Simulation summary

C4Ta3V (#221) by r2SCAN+rVV10 (remark: doubtful: it includes the strain energy of another functional's geometry) => formation energy referenced to the Fm-3m phases of TaC and VC 26.75 meV per atom
BaF6Pb2 (#71), at 10 GPa by SCAN => calculated Eg (direct) 5.194 eV
ZrTiTe4 (P2/m) by r2SCAN+D3(BJ) => volume per atom 29 Å³/atom
Cu3VY2 (#166) by r2SCAN meta-GGA => calculated Eg 0.0 eV
LaMg4Si3 (#123) by r2SCAN+SOC => formation enthalpy -0.4 eV per atom
F2KNa (#166) by r2SCAN meta-GGA => lowest ω_opt(Γ) (< 0 if imaginary) -95.66 cm⁻¹, mean electronic dielectric constant ε∞ 1.675, orientationally averaged refractive index in the long-wavelength limit 1.294, signed birefringence (nε − nω) -0.013
K2SiGeH6 (Pm) by MACE-MPA-0+D3(BJ) (machine-learned potential) => volume per atom 16 Å³/atom
GePtSi (#129) by HSE06 hybrid DFT (remark: doubtful: it includes the strain energy of another functional's geometry) => formation enthalpy -0.4 eV per atom
AlInN4Sc2 (#65), -2% biaxial strain in the (100) plane by DFT-LDA => volume per atom 10 Å³/atom
sodium peroxide (#136) by DFT (PBEsol) => volume per atom 15 Å³/atom; vs experiment: NaO (P-62m): volume 12.40 Å³/atom (diffraction)
NaGa4 (I4/mmm) by MS-B86bl => formation enthalpy -0.2 eV per atom
AGSe (#166) by rMS-RPBEl => volume per atom 20 Å³/atom; vs experiment: AgGaSe2 (I-42d): volume 24.26 Å³/atom (diffraction)